Simulation summary

Q: What does r2SCAN give for TiTaFe2Ir2Al2 in P-4m2, No. 115?
A: The distance between the nearest iron and aluminum atoms is 2.61 Å, the distance between the nearest iridium and aluminum atoms is 2.61 Å, the distance between the nearest titanium and iron atoms is 2.61 Å, the distance between the nearest titanium and iridium atoms is 2.61 Å and the distance between the nearest tantalum and iron atoms is 2.62 Å.

Q: What does r2SCAN give for NiPd6Au2 in Fmmm, No. 69?
A: The ω_p is 5.45 eV, the r.m.s. Fermi speed is 4.64 ×10⁵ m/s, the bulk resistivity × electron mean free path is 9.68 ×10⁻¹⁶ Ω m², the ω_p,min is 5.19 eV, the ħω_p (max) is 5.59 eV and the ρλ product along the best axis is 8.92 ×10⁻¹⁶ Ω m².

Q: What does r2SCAN give for ordered BaIn1.5Ga0.5 in Cm, No. 8?
A: The L* value is 82, the redness (a*) is 1, the CIELAB yellow-blue coordinate b* is -2 and the metric chroma C*_ab is 2.

Task: estimate the r2SCAN+U+rVV10 shifted to the HSE06 gap result for MoCl5 in P-1.
Answer: refractive index at 589 nm for light polarized at 63° to a 2.36, refractive index at 589 nm for light polarized at 42° to a 2.56 and RI at 589 nm (vibration direction 28° from b) 3.17

Task: estimate the r2SCAN result for C14 TiMn2.
Answer: volume 14.2 Å³ per atom
Experimentally, it has a volume of 13.38 Å³/atom (diffraction).

Task: estimate the r2SCAN result for Sc4Rh2PdGa in R-3m, No. 166.
Answer: optical dielectric constant (real part, 633 nm) -2.1 and Im(ε) at 633 nm 6.9

Q: What does r2SCAN+U+rVV10 shifted to the HSE06 gap give for V(BF4)2 in C2/m?
A: The refractive index n along [010] at λ = 589 nm is 1.39, the principal refractive index at 589 nm (axis inclined 47° to c) is 1.40 and the refractive index at 589 nm for light polarized at 34° to a is 1.42.

Q: What does r2SCAN+U give for Li4MnTaO6 in C2, No. 5?
A: The m_e* is 2.70 mₑ.

Task: estimate the r2SCAN with spin–orbit coupling result for Li3AtBr2 in Cc, No. 9.
Answer: energy separation of the spin-split valence bands 0.00 meV and SOC-induced conduction-band spin splitting 0.00 meV

Task: estimate the r2SCAN+rVV10 result for Y6BiSb2Te3 in C2/m, No. 12.
Answer: ω_p 4.01 eV, r.m.s. Fermi speed 6.85 ×10⁵ m/s, bulk resistivity × electron mean free path 21.8 ×10⁻¹⁶ Ω m², ω_p,min 3.70 eV, ħω_p (max) 4.33 eV and ρλ product along the best axis 19.1 ×10⁻¹⁶ Ω m²

Task: estimate the r2SCAN result for Sr2ScPd7P3 in I-4m2.
Answer: magnitude of the Sc quadrupole coupling constant 3.10 MHz and highest Sc NQR frequency 0.664 MHz

Q: What does r2SCAN+U shifted to the HSE06 gap give for FeInNpO6 in P42nm, No. 102?
A: The photon energy at which the direct absorption coefficient reaches 1 μm⁻¹ is 3.17 eV, the calculated offset of the absorption onset above the band gap is 0.29 eV, the photon energy at which the direct absorption coefficient reaches 10 μm⁻¹ is 3.57 eV, the α_dir(589 nm) is 0.00 per μm and the ideal PCE at 0.5 μm absorber thickness (direct transitions only) is 3.1 %.

Q: What does r2SCAN give for YNb2Co2 in I4/mmm, No. 139?
A: The ω_p is 4.62 eV, the r.m.s. Fermi speed is 4.72 ×10⁵ m/s, the bulk resistivity × electron mean free path is 11.3 ×10⁻¹⁶ Ω m², the ω_p,min is 4.55 eV, the ħω_p (max) is 4.65 eV and the ρλ product along the best axis is 10.8 ×10⁻¹⁶ Ω m².

Task: estimate the r2SCAN result for TbNi4Au in F-43m, No. 216.
Answer: average QTAIM atomic volume of Tb 14.2 Å³, average QTAIM atomic volume of Ni 12.3 Å³ and average QTAIM atomic volume of Au 19.7 Å³

Q: What does r2SCAN give for CaAu3Ge in I4mm, No. 107?
A: The average Bader charge of Ca is 1.52 e, the average Bader charge of Au is -0.62 e and the average Bader charge of Ge is 0.34 e.

Task: estimate the r2SCAN result for YRuSb2 in P4/nmm.
Answer: shear modulus G 48.9 GPa, Young's modulus 124 GPa, Poisson's coefficient ν 0.26, ρ 7.81 g/cm³, K 86.2 GPa and A_U 0.22

Task: estimate the r2SCAN result for Mg8Al3 in P-1, No. 2.
Answer: per-atom electron population of the occupied Al(3p) states 3.8 and Al 3p-band center vs. E_F (occupied states) -2.45 eV

Q: What does r2SCAN give for Ca2ZnAl2 in C2/m, No. 12?
A: The volume is 24.1 Å³ per atom.

Q: What does r2SCAN give for Ca4AuInPb2 in R-3m, No. 166?
A: The Im ε_inter at ħω = 3 eV is 6.8 and the Im ε_inter at ħω = 5 eV is 5.1.

Task: estimate the r2SCAN result for YIr2GaB in Cmcm.
Answer: per-atom electron population of the occupied Ga(4p) states 2.4, Ga 4p-band center vs. E_F (occupied states) -3.53 eV, per-atom electron population of the occupied B(2p) states 2.3 and B 2p-band center vs. E_F (occupied states) -3.83 eV

Q: What does r2SCAN give for Ca3Mg7Al2 in R-3m, No. 166?
A: The Ca 3d projected DOS at the Fermi level (states/eV per Ca atom) is 0.70 and the Al 3p projected DOS at the Fermi level (states/eV per Al atom) is 0.63.

Q: What does r2SCAN give for K3Pu(PO4)2 in P21/m, No. 11?
A: The energy separation to the next valence band of the same spin is 0.00 eV and the absolute VBM↑–VBM↓ separation is 2.87 eV.

Task: estimate the r2SCAN+rVV10 result for C16H12I2N4O2 in P-1, No. 2.
Answer: E_hull 344 meV atom⁻¹, cohesive energy per atom 4.99 eV per atom, ρ 2.19 g/cm³ and E_form (SOC) -0.013 eV per atom

Task: estimate the r2SCAN result for Ca2GeSi2 in C2/m, No. 12 (remark: metallic, and in good metals electrons carry most of the heat).
Answer: ratio of bulk to shear moduli (K/G) 1.78, speed of longitudinal sound waves 5.43 km/s, transverse wave speed c_T 3.08 km/s, mean sound velocity v_m 3.42 km/s, θ_D 360 K and amorphous limit of the lattice thermal conductivity 0.81 W/m-K